MnPt5As (P4/mmm): theory against experiment

Lattice constant a: calculated: PBEsol 3.922 Å | expt.: 3.931 Å (tetragonal MgPt5As-type, 300 K, single crystal X-ray diffraction); 3.903 Å (anti-CeCoIn5-type tetragonal, XRD)
Net moment: calculated: PBEsol 0.643 μB/atom; r2SCAN 0.676 μB/atom; HSE06 0.696 μB/atom; BEEF-vdW 0.652 μB/atom; LDA 0.63 μB/atom | expt.: 0.5059 μB (saturation moment per atom, tetragonal MgPt5As-type, powder, 1.8 K, field-dependent magnetisation)
Lattice constant c: calculated: PBEsol 7.044 Å | expt.: 7.092 Å (tetragonal MgPt5As-type, 300 K, single crystal X-ray diffraction); 7.091 Å (anti-CeCoIn5-type tetragonal, XRD)